First-principles data

| crystal | symmetry | system | theory | remark | result | experiment |
|---|---|---|---|---|---|---|
| Mg7S5Se2 | R-3m | -0.8% biaxial strain in the (0001) plane | MACE-MPA-0 (machine-learned potential) | - | volume 18.4 Å³ per atom | - |
| ZrBaN2 | P4/nmm, #129 | - | HSE06 | - | calculated smallest direct gap 2.117 eV; hole mass (harmonic mean over directions) 0.532 m_e | smallest direct gap = 1.99 eV (298 K, diffuse reflectance) |
| Co3Pt5 | Cmmm | spins ferromagnetic | PBEsol | - | volume 13.5 Å³ per atom | - |
| InSeBr | P3m1 | - | r²SCAN+D3(BJ) | - | density 5.347 g/cm³; mean distance to the nearest neighbour 2.727 Å; lattice constant a 3.947 Å; lattice constant c 6.300 Å; mean distance from the In site to its 6 nearest neighbours 2.773 Å | InSeBr (CdCl2 type, R-3m): density = 5.11 g/cm³ (experimental density, not X-ray) |
| In3Ga3NP4As | P1 | +0.75% biaxial strain in the (010) plane | r²SCAN0 | - | calculated band gap 1.80 eV | - |
| TiTa2VS8 | P2/m | - | HSE06+D3(BJ) | - | calculated band gap 0.00 eV | - |
| Ag4SeF2 | P2_1/m, #11 | - | r2SCAN | - | calculated band gap 0.00 eV | - |
| InCd2NaS4 | Fmm2, #42 | - | r2SCAN | - | median energy of the optical transitions 6.230 eV | - |
| TlZnTa4C2 | P-6m2, #187 | - | vdW-DF | - | density of states within about 0.2 eV of the Fermi level 0.379 states/eV per atom | - |
| Al3FeRu4 | P4/mmm, #123 | - | PBEsol | - | energy of formation -0.46 eV per atom | - |
| Fe2NbZr3 | P4/mmm, #123 | - | HSE06 | - | bulk modulus 147 GPa | - |
| BiKSe2 | P4/mbm, #127 | - | LAK | - | density of states within about 0.2 eV of the Fermi level 0.515 states/eV per atom | - |
| WNb3 | Immm, #71 | - | HSE06 | - | density of states within about 0.2 eV of the Fermi level 0.829 states/eV per atom; mean Fermi velocity 5.399 10⁵ m/s; shear modulus (Hill average) 32.56 GPa; Young's modulus (Hill average) 92.91 GPa; Poisson's ratio (Hill average) 0.427; longitudinal speed of sound in a polycrystal 4.782 km/s | - |
| Ni9GeSb2 | P4/mmm, #123 | - | PBEsol+DMFT | - | largest lasting moment of a d shell in the paramagnet 0.097 μB; largest instantaneous moment of a d shell 1.014 μB; mass enhancement of the quasiparticles 1.448 | - |
| CaMgGe | P-62m | +2.4% uniaxial strain along [0001], other dimensions held | PBE0 | doubtful: the run may have ended in a false, metastable or unconverged electronic or spin state | calculated band gap 0.47 eV | - |
| TaNO | C2/m, #12 | (100) plane strained biaxially by +1.6% | r2SCAN | doubtful | hole mass (harmonic mean over directions) 1.245 m_e | - |